First-principles data

Formula & Symmetry & System & Functional & Remark & Result & lab value \\
\hline
L10 VRh & - & (110) face, 9.5 Å thick & SevenNet-0 (machine-learned potential) & - & surface energy 2.43 J/m2 & - \\
tetragonal In3Ga2P5 & I-4m2, tetragonal & (100) face, 6.0 Å thick & v2-sregTM & - & electron affinity 4.78 eV & - \\
monoclinic Pd3Pt2NiGe3 & Pm, monoclinic & Ir_Pt defect (4-fold site), sublattice concentration 1/8 & optB88-vdW & - & density of states within about 0.4 eV of the Fermi level 0.309 states/eV per atom & - \\
trigonal Mg3Y3PdGa2 & P31m, trigonal & La_Y defect, sublattice concentration 1/9 & AM05 & - & density of states within about 0.4 eV of the Fermi level 0.740 states/eV per atom & - \\
orthorhombic RuIn3 & Pnma, orthorhombic & (100) face, 10.9 Å thick & HSE06 & - & density of states within about 0.2 eV of the Fermi level 0.380 states/eV per atom & - \\
orthorhombic BaAlGaSe4 & Ama2, orthorhombic & - & r2SCAN & - & formation energy -1.41 eV/atom & - \\
Ni3In & P63/mmc & (0001) surface, 8.3 Å film & r2SCAN & - & surface energy 1.61 J/m2 & - \\
trigonal ZrSnPt2S8 & P3m1, trigonal & V_S (q = 0) defect (site 5 of 8), supercell size: 36 atoms & r2SCAN+rVV10 & - & mean outward shift of the defect site's first shell of neighbours 0.001 Å; largest shift of a host atom 0.089 Å & - \\
r-BN & R3m & neutral B-on-N antisite, 64-atom cell & r2SCAN & - & computed widest gap near the Fermi level 2.284 eV; computed gap between filled and empty levels 1.505 eV & undoped BN (3-layer polytype, R3m): optical gap = 5.95 eV (8 K, micro-photoluminescence) \\
monoclinic Zr2Co3Si4 & P2_1/c, monoclinic & Nb_Zr defect, sublattice concentration 1/8 & r2SCAN & doubtful: it includes the strain energy of another functional's geometry & substitution energy 0.65 eV & - \\
tetragonal V5Ga3 & I-4m2, tetragonal & (100) face, 5.5 Å thick & r2SCAN & - & surface energy 2.39 J/m2 & - \\
laurionite-type BaHOI & - & Y_Ba defect, sublattice concentration 1/8 & optB86b-vdW & - & net spin moment of the cell 0.991 μB & - \\
tetragonal Hf2RuSi2 & P4/mbm, tetragonal & (100) face, 9.4 Å thick & TM & doubtful: it includes the strain energy of another functional's geometry & surface energy 2.78 J/m2 & - \\
rhombohedral YCuSTe & R-3m, rhombohedral & - & MS-B86bl & - & computed widest gap near the Fermi level 1.240 eV; computed gap between filled and empty levels 1.240 eV & - \\
monoclinic Pd2Te2SeS & P2_1, monoclinic & (100) face, 6.1 Å thick & PBEsol & - & surface energy 0.25 J/m2 & - \\
triclinic NaH4O2I & P-1, triclinic & Se_I defect, sublattice concentration 1/6 & MS0 & - & net spin moment of the cell 1 μB; largest spin moment on one atom 0.514 μB & - \\
monoclinic LuYO4 & Cm, monoclinic & - & HSEsol+SOC & - & computed band gap 5.69 eV & - \\
triclinic La2ScFeO6 & P-1, triclinic & V_La (q = 0) defect, 30-atom supercell, elemental reference states & PBEsol & not the ground state & formation energy 7.51 eV & - \\
L-Mg2NF & - & (001) face, 7.5 Å thick & PBEsol & - & share of 589 nm light that the free film absorbs 0.581 %; share of 193 nm light that the free film absorbs 9.980 % & - \\
cubic CrMnCoSi & F-43m, cubic & (110) face, 4.0 Å thick & PBEsol & doubtful & density of states within about 0.2 eV of the Fermi level 1.015 states/eV per atom; spin polarisation near the Fermi level 15.92 %; largest spin moment on one atom 3.050 μB & - \\
rhombohedral V5Ga2C3 & R-3m, rhombohedral & neutral vanadium antisite on the Ga site, supercell size: 40 atoms & r2SCAN+SOC & - & density of states within about 0.4 eV of the Fermi level 0.547 states/eV per atom & - \\
ThCr2Si2-type SrRh2As2 & - & (100) face, 8.1 Å thick & r2SCAN+SOC & - & density of states within about 0.2 eV of the Fermi level 0.335 states/eV per atom & - \\
orthorhombic In4GaAs2Sb3 & Imm2, orthorhombic & (100) face, 8.9 Å thick & PET-OMat-S (machine-learned potential) & - & surface energy 0.36 J/m2 & - \\
orthorhombic Cu2ZnGeS2Se2 & Pmn2_1, orthorhombic & (010) face, 13.2 Å thick & vdW-DF3-opt1 & - & ionization potential 5.06 eV & - \\
orthorhombic BaZn2 & Imma, orthorhombic & Ca_Ba defect, sublattice concentration 1/8 & r2SCAN & - & substitution energy -0.08 eV & - \\
monoclinic Mg2Cd2TeSe3 & C2, monoclinic & - & HSE06 & - & transverse speed of sound in a polycrystal 1.885 km/s; elastic Debye temperature 204.7 K & - \\
MgIrAgIn & F-43m & neutral Ir vacancy, 32-atom cell, from the pure elements & OFR2 & doubtful: it includes the strain energy of another functional's geometry & formation energy 0.26 eV & - \\
tetragonal Ag2Sn & I4/mmm, tetragonal & (100) face, 7.3 Å thick & PBEsol & - & surface energy 0.82 J/m2 & - \\
Ti6CuNi & P4/mmm & - & r2SCAN & - & volume 15.4 Å³/atom & - \\
trigonal CuZnOS & P3m1, trigonal & (11-20) face, 6.6 Å thick & PBEsol+DMFT & - & largest lasting moment of a d shell in the paramagnet 0.054 μB; largest instantaneous moment of a d shell 0.588 μB & - \\
orthorhombic KAgF3 & Pnma, orthorhombic & (100) face, 9.2 Å thick & AM05 & doubtful: it includes the strain energy of another functional's geometry & surface energy 0.24 J/m2 & - \\
triclinic Sn4Ge3 & P1, triclinic & - & HISS & - & density of states within about 0.4 eV of the Fermi level 0.037 states/eV per atom & - \\